DFT results

Calculations on Al₂B₃InN₆ in P31m, no. 157 with DFT (PBEsol) yield an average electronic part of the relative permittivity of 5.571, a static refractive index n(0) averaged over directions of 2.360 and a Δn (n_e − n_o) of 0.045.

Calculations on ordered Sn₀.₅Ge₀.₅O₂ in I4₁md, no. 109 with DFT (PBEsol) (remark: doubtful) yield an average electronic part of the relative permittivity of 4.620 and a static refractive index n(0) averaged over directions of 2.149.

With DFT (PBEsol), we obtain for AlInO₃ in R32, no. 155 an average electronic part of the relative permittivity of 4.128, a static refractive index n(0) averaged over directions of 2.032 and a Δn (n_e − n_o) of -0.077.

With r2SCAN+D3(BJ), we obtain for ordered Na₀.₅Li₀.₅C in Imm2, no. 44 an average electronic part of the relative permittivity of 2.711 and a static refractive index n(0) averaged over directions of 1.646.

With DFT (PBE), we obtain for Mg2HfZrO6 in R3 an average electronic part of the relative permittivity of 3.997, a static refractive index n(0) averaged over directions of 1.999 and a Δn (n_e − n_o) of -0.162.

Calculations on indium(I) chloride in P2₁/m, no. 11 with DFT (PBE) yield an average electronic part of the relative permittivity of 5.637 and a static refractive index n(0) averaged over directions of 2.374.

With DFT (PBE), we obtain for BCT-zinc oxide (remark: doubtful) an average electronic part of the relative permittivity of 5.210. In experiments on ZnO (wurtzite, P63mc), the electronic permittivity is 3.75.

With DFT (PBE), we obtain for ordered CdHf₀.₅Zr₀.₅O₃ in R3, no. 146 an average electronic part of the relative permittivity of 4.884, a static refractive index n(0) averaged over directions of 2.210 and a Δn (n_e − n_o) of -0.080.

Calculations on BiF5 in I4/m with PBE+D3(BJ) yield an average electronic part of the relative permittivity of 2.679 and a static refractive index n(0) averaged over directions of 1.637.

Calculations on AlCdInO₄ in R3m, no. 160 with DFT (PBE) (remark: doubtful) yield an average electronic part of the relative permittivity of 4.649 and a static refractive index n(0) averaged over directions of 2.156.

With DFT (PBEsol), we obtain for AgAu₂F₈Na in I422, no. 97 an average electronic part of the relative permittivity of 3.672 and a static refractive index n(0) averaged over directions of 1.916.

With DFT (PBE), we obtain for SiGe2N4 in I-42d an average electronic part of the relative permittivity of 5.410, a static refractive index n(0) averaged over directions of 2.326 and a Δn (n_e − n_o) of -0.011.

With DFT (PBEsol), we obtain for K3NaTe2O6 in P-3 an average electronic part of the relative permittivity of 3.079, a static refractive index n(0) averaged over directions of 1.755 and a Δn (n_e − n_o) of -0.075.

Calculations on ordered Hf₀.₅Zr₀.₅O₂ in Pban, no. 50 with DFT (PBEsol) yield an average electronic part of the relative permittivity of 5.367 and a static refractive index n(0) averaged over directions of 2.317.

Calculations on tetragonal strontium titanate with DFT (PBEsol) yield an average electronic part of the relative permittivity of 6.372 and a static refractive index n(0) averaged over directions of 2.524. When SrTiO3 (Pm-3m) is measured, the electronic permittivity is 6.1 (refractive index squared) and the refractive index is 2.417 (at 580 nm).

Calculations on Mg8S6TeSe in Pm with DFT (PBEsol) yield an average electronic part of the relative permittivity of 4.489 and a static refractive index n(0) averaged over directions of 2.119.

With DFT (PBE), we obtain for Ga3AlB2P6 in Cm an average electronic part of the relative permittivity of 10.36.

With DFT (PBEsol), we obtain for ordered MgGe₀.₅Si₀.₅N₂ in Pc, no. 7 an average electronic part of the relative permittivity of 4.718.

With r2SCAN meta-GGA, we obtain for AsCs₂H₄O₈P in Pm, no. 6 an average electronic part of the relative permittivity of 2.412 and a static refractive index n(0) averaged over directions of 1.553.

Calculations on InAlPAs in Cm with DFT (PBEsol) (remark: doubtful) yield an average electronic part of the relative permittivity of 10.49 and a static refractive index n(0) averaged over directions of 3.239.

With DFT (PBEsol), we obtain for BaO₆SnSrTi in I4̄, no. 82 an average electronic part of the relative permittivity of 5.151, a static refractive index n(0) averaged over directions of 2.269 and a Δn (n_e − n_o) of 0.007.

With DFT (PBEsol), we obtain for Al₆AsSb₅ in P31m, no. 157 (remark: doubtful) an average electronic part of the relative permittivity of 11.50.

Calculations on BiCo₂SbZr₂ in P4̄m2, no. 115 with DFT (PBE) (remark: doubtful) yield an average electronic part of the relative permittivity of 19.68 and a static refractive index n(0) averaged over directions of 4.436.

Calculations on ordered PbHf₀.₅Zr₀.₅O₃ in P4/mmm, no. 123 with DFT (PBEsol) yield an average electronic part of the relative permittivity of 6.830.

Calculations on zirconium silicate in P2, no. 3 with r2SCAN meta-GGA yield an average electronic part of the relative permittivity of 2.745 and a static refractive index n(0) averaged over directions of 1.657. Experimentally, ZrSiO4 (phase not stated) has an electronic permittivity of 3.8 (refractive index squared). Experimentally, ZrSiO4 (zircon, I41/amd) has a refractive index of 2 (rounded to one decimal, opacifier crystals in glaze).

With DFT (PBE), we obtain for Mg₆SSe₂Te₃ in P6̄2m, no. 189 (remark: doubtful) an average electronic part of the relative permittivity of 7.653 and a static refractive index n(0) averaged over directions of 2.766.

Calculations on antifluorite Li2S in Fm-3m with DFT (PBEsol) yield an average electronic part of the relative permittivity of 3.965, a static refractive index n(0) averaged over directions of 1.991 and a Δn (n_e − n_o) of 0.000.

Calculations on zinc blende beryllium selenide with PW91 yield an average electronic part of the relative permittivity of 6.022, a static refractive index n(0) averaged over directions of 2.454 and a Δn (n_e − n_o) of 0.000. Measurements on BeSe (F-43m) find an electronic permittivity of 6.1.

With DFT (PBEsol), we obtain for ordered Ba₀.₅Sr₀.₅Hf₀.₅Ti₀.₅O₃ in I4̄, no. 82 an average electronic part of the relative permittivity of 5.402, a static refractive index n(0) averaged over directions of 2.324 and a Δn (n_e − n_o) of 0.006.

With DFT (PBEsol), we obtain for AgGaSSe in I2₁2₁2₁, no. 24 (remark: doubtful) an average electronic part of the relative permittivity of 8.899 and a static refractive index n(0) averaged over directions of 2.983.

With DFT (PBE), we obtain for potassium chloride in Pm3̄m, no. 221 an average electronic part of the relative permittivity of 2.550, a static refractive index n(0) averaged over directions of 1.597 and a Δn (n_e − n_o) of 0.000. In the lab, KCl (Fm-3m) shows an electronic permittivity of 2.1 (table mostly at 300 K) and a refractive index of 1.46 (mid-IR optics).

Calculations on BaSc2B2O7 in R32 with DFT (PBE) yield an average electronic part of the relative permittivity of 2.766, a static refractive index n(0) averaged over directions of 1.663 and a Δn (n_e − n_o) of -0.008.